DFT results

ordered CuIn0.5Ga0.5Te2 (No. 82), (102)-oriented surface
functional: r2SCAN+rVV10
specific surface energy: 0.52 J/m2

La2ZnSb4 (No. 115), (112)-oriented surface
functional: DFT-r2SCAN
specific surface energy: 0.69 J/m2

Sr3Ag2O5 (No. 71)
functional: DFT-HSE06
site magnetic moment (max.): 0.31 μB
J_s: 0.00 T

Nb3N2 (No. 167)
functional: rev-vdW-DF2
formation energy: -1.14 eV per atom

CrVO4-type titanium(III) phosphate
functional: DFT-r2SCAN
volume: 11.2 Å^3/atom
experimental value: volume = 11.09 Å³/atom (diffraction)

MgTe3O8 (C2/c)
functional: DFT-HSE06
theoretical band-gap energy: 3.81 eV

NaInTi(PO4)2(SO4) (No. 9)
functional: DFT-r2SCAN
theoretical band-gap energy: 2.85 eV

molybdenum oxytrifluoride (MoOF3) (No. 14)
functional: DFT-r2SCAN
volume: 13.8 Å^3/atom

Ba2ZnIn3 (Cm)
functional: r2SCAN+rVV10
bulk modulus: 35 GPa

Sc3Se4 (No. 65)
functional: phonons alone in PBEsol, at 300 K
electron MFP at 300 K: 9.9 nm

Mn2CoB2 (No. 127), (201)-oriented surface
functional: DFT-r2SCAN
E_vac − E_F: 4.86 eV

orthorhombic perovskite lanthanum scandate
functional: DFT-HSE06
formation energy: -3.68 eV per atom